Fe8Ag [I4/mmm] was studied in r²SCAN, where its net moment equals 2.5 μB/atom.

Within HSE, CsCl-type CoFe is found to have a net moment of 2.5 μB/atom. As measured, CoFe (Pm-3m) has a saturation moment per atom of 2.5 μB (0 K).

GdCoIn5 [P4/mmm] was studied in r²SCAN, where its net moment equals 1.0 μB/atom.

MnAsS4 [No. 12] (spins 120° spiral) was studied in rev-vdW-DF2, where its net moment equals 0.0 μB/atom.

Within MS-B86bl, TiFe4In [F-43m] (remark: doubtful) is found to have a net moment of 1.2 μB/atom.

MnNiPt6 [I4/mmm] was studied in GGA-PBEsol, where its net moment equals 0.6 μB/atom.

Within TM, D022 VPt3 [No. 139] is found to have a net moment of 0.2 μB/atom. Experiment gives it a saturation moment per atom of 0.025 μB (4.2 K, high-field magnetization to 150 kOe).

Within SOGGA, LaCoO3 [No. 74] (at 3 GPa) is found to have a net moment of 0.2 μB/atom. In the lab, LaCoO3 (phase not stated) shows a saturation moment per atom of 0.14 μB (film, 10 K, epitaxially strained on LSAT(111)).

Within HSEsol, Mn9Cd3CN2 [No. 164] is found to have a net moment of 2.2 μB/atom.

Within BEEF-vdW, L12 CrPt3 (-3% biaxial strain in the (110) plane) is found to have a net moment of 0.7 μB/atom. In experiments on unstrained CrPt3 (Cu3Au type, Pm-3m), the saturation moment per atom is 0.545 μB (0 K, ordered state).

Within r²SCAN, FeRhPtNi [No. 47] is found to have a net moment of 1.3 μB/atom.

Mg2In3MnS8 [No. 166] (at 1 GPa) was studied in HLE17, where its net moment equals 0.3 μB/atom.